We ran r2SCAN on tetragonal Ni₄Si (I4/m, no. 87) and found that its average volume per atom is 10 Å3/atom. We ran PBEsol on orthorhombic Hf₄O (Fdd2, no. 43) and found that its average volume per atom is 18 Å3/atom. We ran r2SCAN on tetragonal LaLuB₄C₄ (P4/m, no. 83) and found that its average volume per atom is 11 Å3/atom. We ran PBEsol on tetragonal Hf₂WSi₂ (P4/mbm, no. 127) and found that its average volume per atom is 16 Å3/atom. When chalcopyrite magnesium silicon arsenide is calculated with HSE12, the average volume per atom is 23 Å3/atom. When orthorhombic Fe₃CoPdNi₃ (Pmm2, no. 25) is calculated with r2SCAN, the average volume per atom is 12 Å3/atom. We ran PBEsol on tetragonal VCoNi₂ (P4/mmm, no. 123) and found that its average volume per atom is 11 Å3/atom. When orthorhombic CaAg₂Sn₂ (Fmmm, no. 69) is calculated with r2SCAN, the average volume per atom is 24 Å3/atom. When triclinic KB₂PO₆ (P1̄, no. 2) is calculated with PBEsol, the average volume per atom is 11 Å3/atom. Experiment gives Ca2NiWO6 (P21/c) a volume of 11.50 Å³/atom (diffraction). We ran r2SCAN+rVV10 on double perovskite Ca₂NiWO₆ and found that its average volume per atom is 11 Å3/atom. When orthorhombic HfRhAl (Pnma, no. 62) is calculated with PBEsol, the average volume per atom is 17 Å3/atom. When BaSrCo4P8 (P4/mmm) is calculated with PBEsol, the average volume per atom is 17 Å3/atom. We ran PET-OMAD-S (machine-learned potential) on hexagonal HfMoN₂ (P6̄m2, no. 187) and found that its average volume per atom is 11 Å3/atom. We ran PBEsol on orthorhombic Co₅Ni₃ (Cmmm, no. 65) and found that its average volume per atom is 10 Å3/atom. In the lab, K3Ag3As2 (R-3m) shows a volume of 27.64 Å³/atom (diffraction). We ran PBEsol+D3 on rhombohedral K₃Ag₃As₂ (R3̄m, no. 166) and found that its average volume per atom is 26 Å3/atom. We ran PBEsol on Sr5SSe4 (I4/mmm) and found that its average volume per atom is 29 Å3/atom.